Co2Ta [Fd-3m, #227], NM calculation
functional: WC
volume: 12.2 Å³/atom
measured: Co2Ta (Fd-3m): volume = 12.59 Å³/atom (diffraction)

Mo3Te4 [R-3, #148], uniaxial [0001] strain of +1%
functional: PET-MAD-S 1.6 (machine-learned potential)
volume: 26.4 Å³/atom
measured: unstrained Mo3Te4 (R-3): volume = 24.94 Å³/atom (293 K, diffraction)

CrAgLiO4 [I-4, #82]
functional: vdW-DF2
volume: 15.6 Å³/atom

Cr2Mo3C2N3 [I4mm, #107]
functional: DFT (r2SCAN)
remark: doubtful
volume: 9.9 Å³/atom

AlLaF6 [Fm-3m, #225], uniaxial [110] strain of -2%
functional: rSCAN
volume: 17.5 Å³/atom

Ni5ZrAs [P4/mmm, #123]
functional: SevenNet-0 (machine-learned potential)
volume: 13.3 Å³/atom

Nb3TaC4 [Pm-3m, #221]
functional: DFT (LDA)
volume: 10.9 Å³/atom

Ga2AgPd [P4/mmm, #123]
functional: r2SCAN+SOC
volume: 15.7 Å³/atom

In4NPAs2 [P-4m2, #115]
functional: DFT (r2SCAN)
volume: 24.0 Å³/atom

VNbLu2O8 [I-4m2, #119]
functional: DFT (r2SCAN)
volume: 13.5 Å³/atom

TiInTlKCl6 [R3, #146], (11-20) plane strained biaxially by -1%
functional: MACE-MPA-0 (machine-learned potential)
volume: 30.7 Å³/atom

La4Hf2O [I4/mmm]
functional: DFT-PBEsol
volume: 27.9 Å³/atom

Cu4GaGe3 [R3]
functional: SevenNet-l3i5 (machine-learned potential)
volume: 15.1 Å³/atom

copper(I) cyanide [P6mm, #183], (11-20) plane strained biaxially by +1.2%
functional: SCAN+rVV10
volume: 14.7 Å³/atom

AlCu3Pt4 [I4/mmm, #139], (001) plane strained biaxially by +1%
functional: EAM (force field)
remark: doubtful: it relaxed to a cell whose proportions differ from the given one's by over 8%
volume: 13.4 Å³/atom

Ta4V6GeSi [P-3m1], -1% biaxial strain in the (0001) plane
functional: DFT-PBEsol
volume: 14.3 Å³/atom

Ga2AuAgLa [P4/nmm, #129]
functional: DFT (r2SCAN)
volume: 21.0 Å³/atom

Al6Mg2N [Fm-3m, #225]
functional: hybrid DFT (HSE06)
volume: 16.1 Å³/atom

CaCl2-type SnO2 [Pnnm]
functional: DFT-PBEsol
volume: 12.2 Å³/atom
measured: SnO2 (P42/mnm): volume = 11.92 Å³/atom (diffraction)

lithium hexafluorozirconate [P-31m, #162]
functional: WC
volume: 11.2 Å³/atom
measured: volume = 11.12 Å³/atom (diffraction)

β-lead(II) oxide [Pbcm, #57], uniaxial [001] strain of -1.6%
functional: rev-vdW-DF2
volume: 19.6 Å³/atom
measured: unstrained PbO (Pbcm): volume = 19.08 Å³/atom (diffraction)

PbSc3O [Pm-3m, #221]
functional: hybrid DFT (HSE06)
volume: 17.7 Å³/atom

Tl2Hf5N3 [R-3m, #166]
functional: PET-MAD-S 1.6 (machine-learned potential)
volume: 15.9 Å³/atom

Co2MoTi3Si3 [Amm2, #38], (001) plane strained biaxially by +2%
functional: MACE-MPA-0 (machine-learned potential)
volume: 14.0 Å³/atom